First-principles data

| crystal | space group | system | theory | remark | average volume per atom [Å³/atom] | lab value |
|---|---|---|---|---|---|---|
| orthorhombic In₄GaB₂P₇ | #44 | (010) biaxial strain, ε = +2% | PBEsol | - | 20.5 | - |
| rhombohedral Na₂ScInCl₆ | #146 | - | PBEsol | - | 26.4 | - |
| cubic VCrMnGe | #216 | -1.2% strain applied along the [110] axis | r²SCAN | doubtful | 12.3 | - |
| monoclinic IrAuS₄ | #10 | - | PBE0 | - | 18.8 | - |
| ScPd2Co | P4/mmm | - | MACE-MPA-0 (machine-learned potential) | - | 15.3 | - |
| tetragonal Mg₃BN₃ (magnesium boronitride) | #123 | (100) biaxial strain, ε = +1.5% | PBEsol | - | 10.9 | unstrained Mg3BN3 (P63/mmc): volume 12.46 Å³/atom (diffraction) |
| monoclinic Cu₅Au₅Sn₂ | #3 | at a pressure of 10 GPa | PBEsol | - | 14.6 | - |
| trigonal InBPSb | #156 | - | PBEsol | - | 21.5 | - |
| Cs2CrO3 | Cmce | - | PBE+U | - | 23.0 | - |
| monoclinic Hf₂Ti₄NiSb | #6 | (100) biaxial strain, ε = +0.8% | HSE12s | - | 17.8 | - |
| tetragonal ZnO₂ (zinc dioxide) | #141 | - | PET-OMAD-S (machine-learned potential) | - | 11.9 | - |
| monoclinic Cd₂TaN₃ | #12 | +2.4% strain applied along the [100] axis | PET-OMAD-S (machine-learned potential) | - | 12.5 | - |
| tetragonal BaCa₂InO₄F | #140 | - | r²SCAN | - | 14.7 | - |
| orthorhombic GeSi₂O₆ | #21 | (001) biaxial strain, ε = -1.6% | r²SCAN | - | 14.3 | - |
| tetragonal TiAg₂Al₅ | #139 | - | HSE06 | - | 16.2 | - |
| Mo15Co | Pm-3m | +1.5% uniaxial strain along [111] | EAM (force field) | - | 15.6 | - |
| trigonal Ta₂WSi₃C₆ | #156 | - | PBEsol | - | 11.9 | - |
| Mg3LuTe4 | Cmmm | - | r²SCAN | - | 27.2 | - |
| Pd3InSn2 | P63/mmc | - | PET-OMAD-S (machine-learned potential) | - | 19.9 | - |
| tetragonal Cu₄Si | #87 | +0.5% strain applied along the [110] axis | r²SCAN+D3(BJ)-ATM | - | 11.5 | - |
| rhombohedral Hg₄SSe₂Te | #160 | (10-10) biaxial strain, ε = +0.75% | N12 | - | 30.2 | - |
| tetragonal Ca₃HfCrO₇ | #107 | - | PBEsol | - | 12.5 | - |
| purple plague (gold dialuminide) | - | - | r²SCAN | - | 18.0 | volume 18.00 Å³/atom (diffraction) |
| orthorhombic ZrTiO₄ (zirconium titanate) | #47 | +2.4% strain applied along the [010] axis | PBEsol | - | 11.8 | - |